Calculated properties

When C$_{9}$H$_{12}$O$_{8}$Zn (P$\bar{1}$) is calculated with r²SCAN+rVV10, the shortest H–O bond length is 0.98 Å, the shortest H–C bond length is 1.08 Å, the shortest C–O bond length is 1.26 Å, the C–C nearest-neighbor distance is 1.39 Å and the shortest Zn–O bond length is 1.95 Å.
We ran DFT-HSE06 on silver antimonate (AgSbO$_{3}$) (C2/m) and found that its calculated direct gap E$_{g}$^dir is 1.74 eV, its calculated energy gap including spin-orbit interaction is 1.71 eV and its calculated direct band gap with SOC is 1.71 eV. In experiments on AgSbO3 (Fd-3m), the band gap is 2.3 eV (powder, spectroscopic ellipsometry). In experiments on AgSbO3 (R-3), the optical gap is 2.5 eV (at room temperature, by spectroscopic ellipsometry, on a pressed pellet).
We ran DFT-r2SCAN on MgNi2IrC (P4/mmm) and found that its partial DOS of Ni 3d states at E$_{F}$ per eV and Ni atom is 0.41, its partial DOS of Ir 5d states at E$_{F}$ per eV and Ir atom is 0.33 and its partial DOS of C 2p states at E$_{F}$ per eV and C atom is 0.20.
We ran DFT-r2SCAN on Bi$_{6}$ZrO$_{12}$ (R$\bar{3}$) and found that its principal component of the electric field gradient at the bismuth site is -16.5 ×10²¹ V/m², its electric field gradient asymmetry η at the bismuth nucleus is 0.76, its Bi quadrupolar coupling magnitude is 168 MHz, its highest ν$_{NQR}$(Bi) is 26.6 MHz, its principal component of the electric field gradient at the zirconium site is 3.36 ×10²¹ V/m² and its electric field gradient asymmetry η at the zirconium nucleus is 0.00.
When LaAuSbS (R$\bar{3}$m) is calculated with r²SCAN+rVV10, the reflectivity for light of wavelength 450 nm is 40 %, the reflectivity for light of wavelength 550 nm is 38 %, the reflectivity for light of wavelength 633 nm is 35 % and the reflectivity for light of wavelength 650 nm is 34 %.
We ran r²SCAN+rVV10 on hafnium disulfide (HfS$_{2}$) (R$\bar{3}$m) and found that its n-type DOS effective mass is 1.5 mₑ, its effective DOS N$_{c}$ (T = 300 K) is 4.6e+19 per cm³, its energy difference between the first and second conduction bands is 2.88 eV, its hole effective mass is 0.86 mₑ, its hole density-of-states effective mass is 3.0 mₑ and its effective density of states in the valence band at 300 K is 1.3e+20 per cm³.
We ran DFT-r2SCAN on La$_{2}$Ni$_{16}$Al (R3m) and found that its ω$_{p}$ is 2.55 eV, its root-mean-square Fermi velocity is 1.83 ×10⁵ m/s, its product of electrical resistivity ρ and carrier mean free path λ is 18.8 ×10⁻¹⁶ Ω m², its ω$_{p}$,min is 2.40 eV, its max. plasma freq. is 2.62 eV and its electrical resistivity times electron mean free path (ρ·λ) for transport along the best axis is 18.2 ×10⁻¹⁶ Ω m².
We ran DFT-r2SCAN on Ag$_{2}$MgTeS$_{4}$ (Imma) and found that its shortest Mg–S bond length is 2.62 Å, its shortest Te–S bond length is 2.67 Å and its shortest Ag–S bond length is 2.71 Å.
When Sc$_{8}$IrIn$_{2}$ (Immm) is calculated with DFT-r2SCAN, the compression modulus is 72 GPa.
We ran r²SCAN+rVV10 on VTe$_{4}$Br (C2/c) and found that its principal component of the electric field gradient at the vanadium site is 3.99 ×10²¹ V/m², its electric field gradient asymmetry η at the vanadium nucleus is 0.29, its V quadrupolar coupling magnitude is 5.02 MHz, its highest ν$_{NQR}$(V) is 1.07 MHz, its principal component of the electric field gradient at the bromine site is -18.3 ×10²¹ V/m² and its electric field gradient asymmetry η at the bromine nucleus is 0.03.
We ran DFT-r2SCAN on ullmannite-type PdSbS (P213) and found that its imaginary part of the interband dielectric function at 3 eV is 17 and its imaginary part of the interband dielectric function at 5 eV is 6.8.
When Cu3ZnCo4O12 (Im-3) is calculated with r²SCAN+U, the principal component of the electric field gradient at the oxygen site is -11.4 ×10²¹ V/m², the electric field gradient asymmetry η at the oxygen nucleus is 0.11, the O quadrupolar coupling magnitude is 7.07 MHz and the highest ν$_{NQR}$(O) is 2.12 MHz.
We ran r²SCAN+U on TlFeMo2O8 (Pnma) and found that its heat of formation is -1.80 eV atom⁻¹.
When Pd$_{4}$SnSe$_{8}$ (F$\bar{4}$3m) is calculated with DFT-r2SCAN, the imaginary part of the interband dielectric function at 0.5 eV is 36, the imaginary part of the interband dielectric function at 0.75 eV is 43, the imaginary part of the interband dielectric function at 1 eV is 26, the imaginary part of the interband dielectric function at 1.25 eV is 17, the imaginary part of the interband dielectric function at 1.5 eV is 7.4 and the imaginary part of the interband dielectric function at 2 eV is 14.
We ran DFT-r2SCAN on SrSnTeO6 (P-31c) and found that its principal component of the electric field gradient at the strontium site is -3.56 ×10²¹ V/m², its electric field gradient asymmetry η at the strontium nucleus is 0.00, its Sr quadrupolar coupling magnitude is 26.2 MHz, its highest ν$_{NQR}$(Sr) is 4.37 MHz, its principal component of the electric field gradient at the tin site is 5.89 ×10²¹ V/m² and its electric field gradient asymmetry η at the tin nucleus is 0.00.
We ran r²SCAN shifted to the HSE06 gap with spin–orbit coupling on PbHfF$_{6}$ (Cmme) and found that its refractive index at 589 nm for light polarized along a is 1.71, its refractive index n$_{b}$ at 589 nm is 1.72 and its RI at 589 nm (along c) is 1.71.